Simulation summary

1. monoclinic Te2GeO6 (P21/c, no. 14), uniaxially strained by +2% along [001]: CHGNet 0.3.0 (machine-learned potential) volume 16 Å³ per atom [measured: unstrained Te2GeO6 (P21/c): volume 14.81 Å³/atom (293 K, diffraction)]
2. rhombohedral ordered Ba0.5Ca0.5F2 (R-3m, no. 166), using the SrCaF4 cell parameters: DFT (PBEsol) (remark: without LO-TO splitting) top optical phonon 388 cm⁻¹
3. tetragonal ThOs2Si2 (I4/mmm, no. 139), uniaxially strained by +1.5% along [001]: SevenNet-0 (machine-learned potential) volume 18 Å³ per atom
4. beta-NaFeO2-type MgSiN2, shear strain of +3.6% between the [001] and [010] directions: LAK calculated band gap 5.1 eV [measured: unstrained MgSiN2 (Pna21): band gap 5.6 eV (X-ray emission and absorption)]
5. trigonal Ge2Si (P3m1, no. 156): DFT (PBEsol) volume 23 Å³ per atom
6. hcp Tl, ε_biax = -1% in the (0001) plane: PET-OMAD-S (machine-learned potential) energy relative to the unstrained cell 0.850 meV/atom, mean in-plane stress, positive in tension -0.491 GPa
7. tetragonal Ba2RuNbO6 (P4/mmm, no. 123): SevenNet-l3i5 (machine-learned potential) lowest optical phonon at the zone centre (negative if imaginary) 82.80 cm⁻¹
8. hexagonal MoPtSe4 (P-6m2, no. 187): rev-vdW-DF2 density 8.026 g/cm³, mean distance to the nearest neighbour 2.558 Å, lattice constant a 3.381 Å, lattice constant c 12.69 Å, mean distance from the Pt site to its 6 nearest neighbours 2.559 Å
9. InGa2Al3P6 (Cm): DFT (PBEsol) shortest distance from P to its first shell of neighbours 2.342 Å, longest distance from P to its first shell of neighbours 2.529 Å
10. rhombohedral ordered AlAs0.5Sb0.5 (R3m, no. 160): GW (G0W0 from PBE) calculated smallest direct gap 1.321 eV
11. trigonal ordered WSe1.25Te0.75 (P3m1, no. 156): PET-MAD-S 1.6+D3(BJ) (machine-learned potential) energy of formation -0.4 eV per atom
12. MoReS4 (R3m), at 1.5 GPa: PBE+D3(BJ) change in volume -2.723 %
13. orthorhombic W3Ta3PtAg (Pmmm, no. 47): PET-MAD-S 1.6 (machine-learned potential) volume 17 Å³ per atom
14. Ga3NO3 (R-3m), +2% uniaxial strain along [11-20], other dimensions held: HSE06@PBE calculated smallest direct gap 2.834 eV
15. monoclinic MnSnTa2O8 (C2/m, no. 12), ferromagnetic (110) planes stacked antiferromagnetically: DFT (PBEsol) volume 14 Å³ per atom
16. SrGa2 (P6/mmm): DFT-LDA (remark: without LO-TO splitting) top optical phonon 233 cm⁻¹
17. α-Ti (P63/mmc, no. 194), ε_biax = +0.5% in the (0001) plane: r2SCAN meta-GGA (remark: without LO-TO splitting) top optical phonon 172 cm⁻¹
18. trigonal HfZr2N3 (P-3m1, no. 164): PET-OMat-S (machine-learned potential) lowest optical phonon at the zone centre (negative if imaginary) 67.80 cm⁻¹
19. monoclinic Al2TaNbO8 (Cm, no. 8), ε_biax = -2.4% in the (010) plane: SevenNet-l3i5 (machine-learned potential) volume 12 Å³ per atom
20. LiTmLa2Ni3 (Cmcm): DFT (PBE) volume 21 Å³ per atom
21. BiSbTe3 (R3m), +0.75% uniaxial strain along [11-20]: PBE+D3(BJ) energy relative to the unstrained cell 0.290 meV/atom, uniaxial stress, positive in tension 0.366 GPa
22. CuAu-type LiBi: SevenNet-0 (machine-learned potential) elastic constant C44 8.00 GPa, Poisson's ratio (Hill average) 0.380, longitudinal speed of sound in a polycrystal 2.458 km/s, transverse speed of sound in a polycrystal 1.083 km/s, elastic Debye temperature 126.3 K [measured: Debye temperature 133 K (calorimetric, T^3 term of low-temperature heat capacity in 1 kOe)]
23. hexagonal Sc2BN3 (P63mc, no. 186): r2SCAN meta-GGA (remark: doubtful) hole mass (harmonic mean over directions) 4.306 m_e
24. trigonal AuInSeTe (P3m1, no. 156), 4 GPa: SevenNet-l3i5 (machine-learned potential) volume 29 Å³ per atom